First-principles data

Calculations on tetragonal BaO2 [I4/mmm] (+4.5% shear strain between [001] and [110]) with PBEsol yield a static k value of 15.9. Experiment gives unstrained BaO2 (I4/mmm) a static permittivity of 10.7 (298 K, at 2 MHz).
With r2SCAN+D3(BJ)-ATM, we obtain for Li2O [No. 225] a static k value of 6.8. Measurements on it find a static permittivity of 8.8 (polycrystal, 298 K).
Calculations on YTaN2O [Pmc21] with PBEsol yield a static k value of 42.9.
With PBEsol, we obtain for Cs2K2ZnP2 [R-3m] (remark: doubtful) a static k value of 9.5.
With r2SCAN, we obtain for tetragonal scheelite BiVO4 (-1.5% biaxial strain in the (110) plane) a static k value of 58.5. When unstrained BiVO4 (C2/c) is measured, the static permittivity is 68 (polycrystal, microwave measurement at 5 GHz).
Calculations on Bi2Si2O7 [No. 12] with r2SCAN yield a static k value of 17.8.
Calculations on hexagonal LiO [No. 194] (+1% biaxial strain in the (11-20) plane) with PBEsol yield a static k value of 9.8.
Calculations on Mg2ZrGeN4 [No. 31] with PBEsol yield a static k value of 11.0.
With r2SCAN, we obtain for SrCaPb2TeS3 [No. 6] a static k value of 32.4.
Calculations on KB2BiO6 [No. 148] (on the lattice of KB2SbO6) with r2SCAN yield a static k value of 7.9.
Calculations on BeHgS2 [No. 115] with PBEsol (remark: doubtful) yield a static k value of 15.5.
Calculations on SrAgSCl [No. 129] (-2.4% uniaxial strain along [001]) with r2SCAN+D3(BJ)-ATM yield a static k value of 22.2.